DFT results

Formula	Space group	Case	Theory	Cell volume per atom [Å³ per atom]	measured
CoNi2Zn	Fm-3m	-	r2SCAN meta-GGA	11	-
cubic CaCu2In	Fm-3m	-	r2SCAN meta-GGA	18	-
tetragonal CsBaSrLaMg8Al8N16	I-4	-	r2SCAN meta-GGA	13	-
monoclinic LaTa3W2MoS12	P21/m	-	r²SCAN+rVV10	21	-
tetragonal MgNiO2	I41/amd	-	HSE06 hybrid DFT	9	-
orthorhombic Li4BaZn	Pmma	NSP calculation	r2SCAN meta-GGA	26	-
K3SnBS5	Cm	-	r²SCAN+rVV10	28	-
Y5Ge2Sb2	Cmce	-	r²SCAN+rVV10	26	-
NbMo2O6	P42/mnm	-	r2SCAN meta-GGA	12	-
triclinic Ba4Mn4MoO3(PO4)(P2O7)3	P1	-	r²SCAN+U	14	-
rhombohedral ordered InTe0.25Se0.75	R-3m	-	r²SCAN+rVV10	31	-
rhombohedral Li2ZnSnS3	R3m	-	r2SCAN meta-GGA	20	-
rhombohedral K2Cr2AsS3	R-3m	-	r2SCAN meta-GGA	21	-
monoclinic Al2H6B3C3P5O20	P21	-	HSE06 hybrid DFT	11	-
CsGdF4	Cmcm	-	r2SCAN meta-GGA	23	-
monoclinic Cs5AuI4	C2/m	-	r²SCAN+rVV10	45	-
trigonal Zr3Pt10Au2	P3m1	-	DFT (PBEsol)	16	-
orthorhombic CuVO4	Imma	-	r²SCAN+U+rVV10	11	-
orthorhombic Cu2Mn2Mo3O12	P212121	-	r²SCAN+U	13	-
W2NiPt3	Pmmn	-	r2SCAN meta-GGA	14	-
monoclinic CuFe7Si4O16	Pc	-	r²SCAN+U	11	-
triclinic PbBi5O7(NO3)4F	P1	-	optB86b-vdW	13	-
hexagonal W3B2C2	P63/mmc	-	r2SCAN meta-GGA	10	-
Cs2NaCrF6	Fm-3m	-	r²SCAN+U	16	Cs2NaCrF6 (R-3m): volume 16.88 Å³/atom (diffraction)
orthorhombic GdSBr	Pmmn	-	r²SCAN+rVV10	30	-
monoclinic Nb22S36F7	Cm	-	r²SCAN+rVV10	23	-
monoclinic Hf12O23	C2	-	r2SCAN meta-GGA	11	-
trigonal Ba5Ta4O15	P-3m1	-	r2SCAN meta-GGA	14	volume 14.29 Å³/atom (298 K, diffraction)
monoclinic La12BiNb3O28	Pm	-	HSE06 hybrid DFT	15	-
tetragonal CsSc3Ru2Sn	I4/mmm	-	DFT (PBEsol)	24	-
TiGe2O6	P321	-	HSE06 hybrid DFT	9	-
trigonal TlIn7P8	P3m1	-	r²SCAN+rVV10	26	-